Formula & Space group & Functional & Remark & Result & expt. \\
\hline
KCrF3 & Fmmm & r2SCAN+U & - & splitting of the conduction edge between the spins 0.00 eV & - \\
Tl4MoO5 & No. 173 & r2SCAN & - & density 6.32 g/cm³; cohesive energy 4.12 eV/atom & - \\
PtTeI8 & No. 3 & optB86b-vdW & - & density 5.91 g/cm³; energy above competing phases 5 meV/atom & - \\
TbB2C & No. 55 & PBE & - & bulk modulus 179 GPa & - \\
Bi4MnTe4 & No. 166 & r2SCAN+rVV10 & - & volume 33 Å³ per atom & - \\
TlSrPbTaO6 & No. 146 & r2SCAN & - & density 9.16 g/cm³; energy above competing phases 119 meV/atom; cohesive energy 5.33 eV/atom & - \\
KMn3CuP3 & No. 129 & r2SCAN & - & energy of formation -0.6 eV per atom & - \\
SrSc2Ac2O7 & No. 139 & PBE & - & energy of formation -3.3 eV per atom & - \\
CaZn2N2 & No. 164 & r2SCAN, on the structure from HSE06, of the electrons alone, at long wavelengths & - & refractive index in r2SCAN 2.647; birefringence in r2SCAN 0.033 & - \\
V2F5 & C2/c & r2SCAN+U & - & energy of formation -3.1 eV per atom & - \\
NiBe & No. 221 & the RPA on formation and cohesion (on PBEsol's orbitals) & - & formation energy by the RPA -0.44 eV per atom & - \\
KCuS & Cmcm & HSE06 & - & calculated least direct gap 2.67 eV & - \\
KBe2F5 & No. 5 & r2SCAN & - & density 2.44 g/cm³; energy above competing phases -2 meV/atom; cohesive energy 5.04 eV/atom & - \\
AgNiCoF6 & No. 66 & r2SCAN+U & - & energy of formation -2.0 eV per atom & - \\
Cu2MgO3 & Pmmn & PBE & - & density 5.26 g/cm³; energy above competing phases 55 meV/atom; cohesive energy 4.21 eV/atom & - \\
diaspore (AlO(OH)) & Pnma & r2SCAN & - & energy of formation -2.5 eV per atom & formation enthalpy = -1000 kJ/mol, or -2.59 eV/atom (evaluated fit to measured solubilities and phase equilibria) \\
Np3Ru2Bi & No. 123 & PBE & - & largest atomic moment 4.34 μB; magnetisation 0.98 T; size of the spin polarisation at Fermi level 78 %; lead of parallel spins over the best other order 5 meV per magnetic atom & - \\
NaMnVF6 & P42nm & r2SCAN+U & the magnetic order is undecided & net moment 0.0 μB per atom & - \\
NaMgAs & No. 166 & rev-vdW-DF2 & - & density 2.89 g/cm³; energy above competing phases 17 meV/atom & - \\
Sr2Mn(PO4)(P2O7) & No. 14 & r2SCAN+U & - & volume 13 Å³ per atom & - \\
ScAuSi & F-43m & r2SCAN+rVV10 & - & bulk modulus 120 GPa & - \\
RbMo3F6 & No. 12 & r2SCAN+U & - & largest atomic moment 2.08 μB; magnetisation 0.00 T; lead of parallel spins over the best other order -200 meV per magnetic atom & - \\
BaSrMn3As4 & No. 38 & r2SCAN & - & volume 24 Å³ per atom & - \\
Li4Mn3CrO8 & No. 166 & r2SCAN+rVV10 & - & energy of formation -2.2 eV per atom & - \\